Simulation summary

formula & symmetry & system & functional & remark & result & experimental value \\
\hline
ordered Ge$_{0.4}$Si$_{0.6}$ & C2/c & - & PBEsol & - & computed band gap 0.45 eV & - \\
SrSeO$_{3}$ (strontium selenite) & P2$_{1}$/m & (100) slab, film 4.2 angstroms in thickness & LDA & - & computed smallest direct gap 3.928 eV & - \\
Ti$_{2}$WSi$_{2}$C$_{5}$ & R3m & N-on-C substitution (site 3 of 5), 1 out of 20 & HSE06 & doubtful: the cells may differ in a second way, such as a distortion that only some of them made, so their differences needn't come from the stated change & density of states within about 0.4 eV of the Fermi level 0.196 states/eV per atom & - \\
Al2GeO5 & Cmcm & (001) surface, 14.2 Å film & PBEsol+D3 & - & electron affinity 4.49 eV & - \\
RuCeSiH & P4/nmm & - & N12 & - & largest spin moment on one atom 0.704 μB & ordered moment = 1.68 μB (for Ce, 1.5 K, neutron powder diffraction) \\
Co4Ni2Cu & P3m1 & - & LDA & doubtful: it includes the strain energy of another functional's geometry & formation energy 0.02 eV per atom & - \\
TiScP & P4/nmm & - & HSE06 & - & computed band gap 0.00 eV & - \\
A15 Nb$_{3}$Si & - & Ni-on-Nb substitution, 1 out of 24 & PET-OMat-S (machine-learned potential) & - & substitution energy 0.50 eV & - \\
AlCuNi$_{2}$ & I4/mmm & - & PBEsol & - & bulk modulus 188 GPa & - \\
Al$_{3}$Pd$_{2}$PtZr$_{3}$ & P$\bar{6}$2m & - & PBEsol & - & bulk modulus 152 GPa & - \\
Ba$_{4}$N$_{2}$HBr & R$\bar{3}$m & (11$\bar{2}$0) slab, film 4.0 angstroms in thickness & HISS & - & electron affinity 0.92 eV & - \\
MnRbSe$_{2}$ & I$\bar{4}$m2 & neutral Mn vacancy, 36-atom supercell & HISS & - & net spin moment of the cell 29 μB; largest spin moment on one atom 4.390 μB & - \\
ordered PtSe$_{1.5}$Te$_{0.5}$ & C2/m & two-dimensional (2D) nanosheet, 1L & r2SCAN+rVV10 & - & computed band gap 1.03 eV & - \\
CuNbTe$_{2}$ & P2$_{1}$/m & (001) slab, film 20.6 angstroms in thickness & MACE-MPA-0 (machine-learned potential) & - & surface energy 0.45 J/m² & - \\
2H-CuScO$_{2}$ & - & Mo-on-Sc substitution, 1 out of 8 & AK13 & - & net spin moment of the cell 2.998 μB; largest spin moment on one atom 2.661 μB & - \\
RbH3O2 & Cmc21 & - & LAK & - & computed widest gap near the Fermi level 4.617 eV; computed gap between filled and empty levels 4.617 eV & - \\
Cd$_{6}$SSe$_{5}$ & P31m & (10$\bar{1}$0) slab, film 12.8 angstroms in thickness & HSE06 & - & surface energy 0.28 J/m² & - \\
CdZn3S2Te2 & P3m1 & (11-20) surface, 6.2 Å film & LDA & - & electron affinity 4.07 eV & - \\
CsAgS3 & C2/c & - & PBEsol & - & hole mass (harmonic mean over directions) 1.324 m_e & - \\
SnAg$_{2}$SeTe$_{2}$ & Cmc2$_{1}$ & - & r2SCAN & - & volume 31.6 Å³ per atom & - \\
Al$_{2}$NiPtTi$_{2}$ & P$\bar{6}$m2 & (11$\bar{2}$0) slab, film 8.7 angstroms in thickness & r2SCAN+rVV10 & - & surface energy 2.24 J/m² & - \\
InNi$_{2}$Sc$_{2}$ & P4/mbm & - & r2SCAN & doubtful & density of states within about 0.2 eV of the Fermi level 0.696 states/eV per atom & - \\
PdGeS3 & Cmc21 & - & rev-vdW-DF2 & - & volume 21.5 Å³ per atom & - \\
ZrMgLi$_{2}$Se$_{4}$ & P2/m & neutral Zr-on-Mg antisite defect, 32-atom supercell, elemental reference states & PET-OMat-S+D3(BJ) (machine-learned potential) & - & formation energy -0.64 eV & - \\